Simulation summary

We ran HSE on a (11-20) slab of ordered SnS0.5Se0.5 [R-3m, No. 166] (4.1 Å film) and found that its theoretical band gap is 1.80 eV.
When ScCuTe2 [P3m1, No. 156] is calculated with GGA-PBE, the elastic constant C33 is 83.82 GPa, the elastic constant C44 is 22.19 GPa, the Poisson's ratio (Hill average) is 0.315, the longitudinal speed of sound in a polycrystal is 3.872 km/s, the transverse speed of sound in a polycrystal is 2.011 km/s and the elastic Debye temperature is 225.1 K.
When S_Br in Mg4AsBr3Cl2 [P31m, No. 157] (1 in 9) is calculated with r²SCAN, the lattice constant a is 7.464 Å, the lattice constant c is 5.517 Å, the mean distance from the doped site to its 3 nearest neighbours is 2.394 Å and the change in volume per atom is 0.499 %.
When a (10-10) slab of hexagonal CsCdBr3 (6.6 Å film) is calculated with PBE0@PBE, the theoretical smallest direct gap is 5.109 eV. Experiment gives bulk CsCdBr3 (P63/mmc) an optical gap of 4.1 eV (experimental value quoted from earlier work).
We ran GGA-PBE on a 2D slab of Hf3TaSSe7 [Cm, No. 8] (2 layers) and found that its work function is 4.99 eV.
We ran r²SCAN on a (110) slab of B1 BaSe (14.1 Å film) and found that its ionization potential is 4.06 eV. Experimentally, BaSe (cubic, Fm-3m) has an ionisation energy of 4.7 eV (298 K, photoelectric threshold).
When Mg_S^{0} in alpha-MgSO4 (36-atom cell, from the pure elements) is calculated with MACE-MPA-0 (machine-learned potential), the formation energy is 7.27 eV.
When a (100) slab of In2AlSb2As [Imm2, No. 44] (4.4 Å film) is calculated with HSE, the theoretical band gap is 1.92 eV.
We ran LDA on SnBiSbTe4 [R3m, No. 160] and found that its volume is 32.0 Å³ per atom.
When a (11-20) slab of HfTaCN [R3m, No. 160] (7.9 Å film) is calculated with GGA-PBEsol, the mean distance to the nearest neighbour is 2.120 Å, the distance between the film's outermost nuclei is 6.365 Å and the shortest distance between two atoms is 2.057 Å.
When C_B in CrB [Cmcm, No. 63] (1 in 12) is calculated with r²SCAN (remark: doubtful: it includes the strain energy of another functional's geometry), the substitution energy is 1.60 eV.
When SnPb3SSe2Te [Pmmm] is calculated with LDA, the formation energy is -0.45 eV per atom.
We ran PW91 on F substituting for C in a sheet of C (1 in 32) (remark: doubtful) and found that its work function is 4.88 eV.
When Sb_Si (site 3 of 3) in ordered Sn0.125Si0.375Ge0.5 [C2, No. 5] (1 in 12) is calculated with PET-OMAD-S (machine-learned potential), the substitution energy is 0.62 eV.
When a (11-20) slab of SrGaSiH [P3m1, No. 156] (4.2 Å film) is calculated with rSCAN, the electron affinity is 3.18 eV.
When Se_Sb (site 1 of 4) in Al3AsSb2 [P3m1, No. 156] (1 in 12) is calculated with r²SCAN, the lattice constant a is 4.239 Å, the lattice constant c is 20.86 Å, the mean distance from the doped site to its 4 nearest neighbours is 2.578 Å and the change in volume per atom is -0.684 %.
When In8PN3As4 [R3m, No. 160] is calculated with GGA-PBE (remark: doubtful: it includes the strain energy of another functional's geometry), the energy of mixing from In2PAs and In2NAs in the R3m structure is 16.22 meV/atom.
When SbInSeTe2 [R3m, No. 160] is calculated with PBE+D3(BJ), the lattice constant a is 4.189 Å, the lattice constant c is 28.73 Å, the density is 6.513 g/cm³, the mean distance to the nearest neighbour is 2.929 Å and the mean spacing of the layers is 9.576 Å.
When a (11-20) slab of HfAl [P-6m2, No. 187] (10.7 Å film) is calculated with GGA-PBE, the mean distance to the nearest neighbour is 2.868 Å, the distance between the film's outermost nuclei is 9.039 Å and the shortest distance between two atoms is 2.794 Å.
We ran GGA-PBEsol on the (100) surface of Sr2CN2Cl2 [C2/m] (14.3 Å film) and found that its electron affinity is 1.16 eV.
We ran GGA-PBEsol on a 2D slab of In2Ga4Se3Te2S (remark: doubtful) and found that its ionization potential is 5.62 eV.
We ran GGA-PBE on the (010) surface of Ge2Sb2Se5 [Cm] (5.6 Å film) and found that its electron affinity is 3.46 eV.
When Ru_Cu^{0} in RuCuAl4 [R-3m, No. 166] (24-atom cell) is calculated with LAK, the density of states within about 0.4 eV of the Fermi level is 0.421 states/eV per atom.
When the (010) surface of CaMgF4 [Cmmm] (3.6 Å film) is calculated with LAK, the ionization potential is 7.26 eV.
When Fe2CoNi [Pmmm, No. 47] is calculated with GGA-PBEsol, the lattice constant a is 2.480 Å, the lattice constant b is 3.481 Å, the lattice constant c is 4.987 Å, the density is 8.846 g/cm³, the mean distance to the nearest neighbour is 2.472 Å and the mean distance from Fe to its 12 nearest neighbours is 2.478 Å.
We ran MACE-MPA-0 (machine-learned potential) on a (100) slab of MgScSe2I [I-4m2, No. 119] (6.4 Å film) and found that its surface energy is 0.37 J/m².
When a (010) slab of ordered Hf0.5Ti0.5O2 [Pc, No. 7] (4.9 Å film) is calculated with r²SCAN, the ionization potential is 8.09 eV.
When the (110) surface of La2CuSi [P4/mmm] (7.7 Å film) is calculated with GGA-PBE, the work function is 3.25 eV.
When Nb_W in ordered W0.5Mo0.5Se2 [P-3m1, No. 164] (1 in 6) is calculated with PET-OMat-S (machine-learned potential) (remark: doubtful: it includes the strain energy of another functional's geometry), the substitution energy is -0.98 eV.
We ran vdW-DF-C09 on a (100) slab of PtNi2 [Immm, No. 71] (4.0 Å film) and found that its work function is 4.56 eV.
We ran GGA-PBE on a (110) slab of zincblende Si0.5Ge0.5 (9.8 Å film, hydrogen-capped) and found that its ionization potential is 4.52 eV.
When a (100) slab of orthorhombic PdSi (11.2 Å film) is calculated with GGA-PBE, the mean distance to the nearest neighbour is 2.433 Å, the distance between the film's outermost nuclei is 10.19 Å and the shortest distance between two atoms is 2.385 Å.